V5CoAs3 (space group P63/mcm, hexagonal) was studied in PBE, where its a-axis length equals 7.505 angstrom and its lattice parameter c equals 4.964 angstrom.
Within PBE+U, La2MnO4 (space group P42/ncm, tetragonal) is found to have an a-axis length of 5.833 angstrom and a lattice parameter c of 12.37 angstrom.
Within PBEsol, TaAg2 (space group I4/mmm) (at 9 GPa) is found to have an a-axis length of 2.773 angstrom, a lattice parameter c of 12.43 angstrom, a mass per unit volume of 13.79 g/cm^3 and an average nearest-neighbor distance of 2.773 angstrom.
Ta2NbWAl12 (space group Pmmm, orthorhombic) (5 GPa) was studied in PBEsol, where its a-axis length equals 3.786 angstrom, its lattice parameter b equals 7.537 angstrom, its lattice parameter c equals 8.355 angstrom, its mass per unit volume equals 6.702 g/cm^3, its average nearest-neighbor distance equals 2.666 angstrom and its minimum first-shell coordination distance d_min of W equals 2.654 angstrom.
Within LDA, ordered Rb0.5Na0.5H2N (space group Pm, monoclinic) (3 GPa) is found to have an a-axis length of 4.510 angstrom, a lattice parameter b of 3.448 angstrom, a lattice parameter c of 5.703 angstrom, a mass per unit volume of 2.690 g/cm^3, an average nearest-neighbor distance of 1.395 angstrom and an avg. NN distance at the Rb site (12 neighbors) of 2.770 angstrom.
A freestanding sheet of ordered BaSn0.5Ge0.5S2 was studied in LDA, where its a-axis length equals 4.104 angstrom, its lattice parameter b equals 4.502 angstrom, its average nearest-neighbor distance equals 2.692 angstrom and its thickness t measured between outermost atomic centres equals 8.745 angstrom.
In2GaAlSbAs3 (space group Cm) was studied in PBEsol, where its a-axis length equals 14.09 angstrom, its lattice parameter b equals 4.233 angstrom, its lattice parameter c equals 7.329 angstrom, its mass per unit volume equals 5.193 g/cm^3, its average nearest-neighbor distance equals 2.546 angstrom and its β angle of the conventional unit cell equals 100.1 deg.
Within PBEsol, HgS (space group P3121) is found to have an a-axis length of 3.874 angstrom, a lattice parameter c of 9.508 angstrom, a mass per unit volume of 9.380 g/cm^3 and an average nearest-neighbor distance of 2.655 angstrom. Experimentally, HgS (P3121) has a = 4.149, c = 9.495 Å (α, cinnabar) and a density of 8.12 g/cm³ (cinnabar, 293 K).
ordered PbZr0.5Ti0.5O3 (space group Pmm2, orthorhombic) was studied in PBE, where its a-axis length equals 4.029 angstrom, its lattice parameter b equals 7.974 angstrom, its lattice parameter c equals 4.464 angstrom, its mass per unit volume equals 7.520 g/cm^3, its average nearest-neighbor distance equals 2.041 angstrom and its minimum first-shell coordination distance d_min of Ti equals 1.749 angstrom.
Within PBE, InGa3N4 (space group P3m1) (+1% biaxial strain in the (0001) plane) is found to have an a-axis length of 3.338 angstrom, a lattice parameter c of 10.78 angstrom, a mass per unit volume of 6.066 g/cm^3, an average nearest-neighbor distance of 1.990 angstrom, a minimum first-shell coordination distance d_min of N of 1.949 angstrom and a distance from nitrogen to the furthest atom in its first coordination sphere of 2.202 angstrom.
Within r2SCAN, Sr2HfRuO6 (space group P4/mbm, tetragonal) (-2% isotropic strain within the (001) plane) is found to have an a-axis length of 5.481 angstrom, a lattice parameter c of 8.251 angstrom, a mass per unit volume of 7.379 g/cm^3, an average nearest-neighbor distance of 2.106 angstrom, a minimum first-shell coordination distance d_min of Ru of 1.941 angstrom and a distance from ruthenium to the furthest atom in its first coordination sphere of 2.041 angstrom.
Within PBEsol, SnSiGeO6 (space group P1, triclinic) (+0.8% isotropic strain within the (010) plane) is found to have an a-axis length of 4.933 angstrom, a lattice parameter b of 5.161 angstrom, a lattice parameter c of 5.818 angstrom, a mass per unit volume of 4.008 g/cm^3, an average nearest-neighbor distance of 1.707 angstrom and a minimum first-shell coordination distance d_min of Sn of 1.943 angstrom.
Sr2ZrRuO6 (space group P4/mmm) was studied in PBEsol (remark: not the ground state), where its a-axis length equals 4.016 angstrom, its lattice parameter c equals 8.072 angstrom, its mass per unit volume equals 5.912 g/cm^3 and its average nearest-neighbor distance equals 2.153 angstrom.
Within r²SCAN+D3(BJ), In2GaSe2S2 (space group P3m1, trigonal) is found to have an a-axis length of 3.983 angstrom, a lattice parameter c of 13.00 angstrom, a mass per unit volume of 4.845 g/cm^3, an average nearest-neighbor distance of 2.483 angstrom, a minimum first-shell coordination distance d_min of In of 2.523 angstrom and a distance from indium to the furthest atom in its first coordination sphere of 2.791 angstrom.
Ba4NiRe2O12 (space group R3m, rhombohedral) was studied in PBE+U, where its a-axis length equals 5.815 angstrom and its lattice parameter c equals 28.48 angstrom.
Within PBEsol, ordered Hf0.25Ti0.75O2 (space group C222, orthorhombic) (uniaxial strain ε = +0.75% along [100]) is found to have an a-axis length of 5.438 angstrom, a lattice parameter b of 9.811 angstrom, a lattice parameter c of 5.385 angstrom, a mass per unit volume of 5.203 g/cm^3, an average nearest-neighbor distance of 1.940 angstrom and a minimum first-shell coordination distance d_min of Ti of 1.914 angstrom.
Cd2SnSe2Te (space group P3m1) (at 1.5 GPa) was studied in PBE, where its a-axis length equals 4.190 angstrom, its lattice parameter c equals 10.20 angstrom, its mass per unit volume equals 6.734 g/cm^3, its average nearest-neighbor distance equals 2.914 angstrom, its minimum first-shell coordination distance d_min of Sn equals 2.990 angstrom and its distance from tin to the furthest atom in its first coordination sphere equals 3.095 angstrom.
Within PBE, CoPt2NiSi4 (space group Pm, monoclinic) (+3% isotropic strain within the (001) plane) is found to have an a-axis length of 5.481 angstrom, a lattice parameter b of 3.583 angstrom, a lattice parameter c of 5.743 angstrom, a mass per unit volume of 9.132 g/cm^3, an average nearest-neighbor distance of 2.349 angstrom and a minimum first-shell coordination distance d_min of Pt of 2.448 angstrom.
V2HfMoO8 (space group Cmmm, orthorhombic) was studied in PBE, where its a-axis length equals 6.625 angstrom, its lattice parameter b equals 6.650 angstrom, its lattice parameter c equals 6.045 angstrom, its mass per unit volume equals 6.288 g/cm^3 and its average nearest-neighbor distance equals 1.980 angstrom.
Y2Co3Ni9P7 (space group P-6, hexagonal) was studied in PBE, where its a-axis length equals 9.027 angstrom and its lattice parameter c equals 3.645 angstrom.
Zr4CN2 (space group I4/mmm, tetragonal) (uniaxial strain ε = +1% along [110]) was studied in PBEsol, where its a-axis length equals 4.584 angstrom, its lattice parameter c equals 9.274 angstrom, its mass per unit volume equals 6.901 g/cm^3, its average nearest-neighbor distance equals 2.257 angstrom, its minimum first-shell coordination distance d_min of Zr equals 2.208 angstrom and its distance from zirconium to the furthest atom in its first coordination sphere equals 2.318 angstrom.
Ga2AlAs2Sb (space group P3m1, trigonal) was studied in PBE, where its a-axis length equals 4.174 angstrom, its lattice parameter c equals 10.25 angstrom, its mass per unit volume equals 4.704 g/cm^3 and its average nearest-neighbor distance equals 2.520 angstrom.
Within PBE, yttrium nickel borocarbide (space group I4/mmm, tetragonal) (uniaxial strain ε = -1% along [001]) is found to have an a-axis length of 3.558 angstrom, a lattice parameter c of 10.29 angstrom, a mass per unit volume of 6.114 g/cm^3, an average nearest-neighbor distance of 1.859 angstrom, a minimum first-shell coordination distance d_min of Y of 2.516 angstrom and a distance from yttrium to the furthest atom in its first coordination sphere of 2.516 angstrom. Measurements on unstrained YNi2B2C (I4/mmm) find a = 3.527, c = 10.553 Å (100 K).
Within PBE, orthorhombic magnesium silicon nitride (+0.5% isotropic strain within the (010) plane) is found to have an a-axis length of 5.335 angstrom, a lattice parameter b of 6.468 angstrom, a lattice parameter c of 5.052 angstrom, a mass per unit volume of 3.063 g/cm^3, an average nearest-neighbor distance of 1.838 angstrom and a minimum first-shell coordination distance d_min of N of 1.747 angstrom. When MgSiN2 (Pna21) is measured, a = 5.272, b = 6.473, c = 4.986 Å (300 K, time-of-flight neutron powder diffraction, on the paper's own axes). When unstrained MgSiN2 (Pna21) is measured, the density is 3.12 g/cm³ (X-ray density, X-ray powder diffraction).
Within PBE, copper diphosphide (space group P21/c, monoclinic) is found to have an a-axis length of 5.806 angstrom, a lattice parameter b of 4.828 angstrom, a lattice parameter c of 7.545 angstrom, a mass per unit volume of 4.269 g/cm^3, an average nearest-neighbor distance of 2.229 angstrom and a β angle of the conventional unit cell of 112.6 deg. Measurements on it find a = 5.8, b = 4.806, c = 7.526 Å (X-ray diffraction, on the paper's own axes) and a density of 4.2 g/cm³.
Within r2SCAN, CoNiAu2Sn4 (space group P2/m, monoclinic) is found to have an a-axis length of 5.296 angstrom, a lattice parameter b of 4.122 angstrom, a lattice parameter c of 7.119 angstrom, a mass per unit volume of 10.54 g/cm^3, an average nearest-neighbor distance of 2.619 angstrom and a β angle of the conventional unit cell of 90.07 deg.
WMo3O12 (space group Pm) (+1.5% biaxial strain in the (001) plane) was studied in rVV10, where its a-axis length equals 3.965 angstrom, its lattice parameter b equals 3.787 angstrom, its lattice parameter c equals 13.85 angstrom, its mass per unit volume equals 5.301 g/cm^3, its average nearest-neighbor distance equals 1.788 angstrom and its minimum first-shell coordination distance d_min of W equals 1.712 angstrom.
Within rev-vdW-DF2, Cd2ZnF6 (space group Immm, orthorhombic) (6 GPa) is found to have an a-axis length of 3.725 angstrom, a lattice parameter b of 5.246 angstrom, a lattice parameter c of 10.94 angstrom, a mass per unit volume of 6.276 g/cm^3, an average nearest-neighbor distance of 2.197 angstrom and a minimum first-shell coordination distance d_min of F of 2.151 angstrom.
TaTi2PdSi4 (space group Pmmm, orthorhombic) (5 GPa) was studied in PBEsol, where its a-axis length equals 3.641 angstrom, its lattice parameter b equals 4.277 angstrom, its lattice parameter c equals 7.188 angstrom, its mass per unit volume equals 7.350 g/cm^3, its average nearest-neighbor distance equals 2.541 angstrom and its minimum first-shell coordination distance d_min of Si equals 2.522 angstrom.
β-YDS (uniaxial strain ε = +1% along [001]) was studied in r2SCAN, where its a-axis length equals 6.867 angstrom, its lattice parameter b equals 8.955 angstrom, its lattice parameter c equals 4.783 angstrom, its mass per unit volume equals 3.991 g/cm^3, its average nearest-neighbor distance equals 1.742 angstrom and its minimum first-shell coordination distance d_min of O equals 1.624 angstrom. When Y2Si2O7 (C2/m) is measured, a = 6.873, b = 8.97, c = 4.718 Å (298 K, on the paper's own axes). When unstrained Y2Si2O7 (β, C2/m) is measured, the density is 4.02 g/cm³ (theoretical (X-ray) density).
Within PBE+D3(BJ), TaMoS2Te2 (space group P3m1, trigonal) (3 GPa) is found to have an a-axis length of 3.350 angstrom, a lattice parameter c of 12.40 angstrom, a mass per unit volume of 8.211 g/cm^3, an average nearest-neighbor distance of 2.531 angstrom, a minimum first-shell coordination distance d_min of Te of 2.708 angstrom and a distance from tellurium to the furthest atom in its first coordination sphere of 2.765 angstrom.
YTiO3 (space group Pm-3m, cubic) was studied in PBEsol, where its a-axis length equals 3.842 angstrom, its mass per unit volume equals 5.412 g/cm^3 and its average nearest-neighbor distance equals 2.080 angstrom.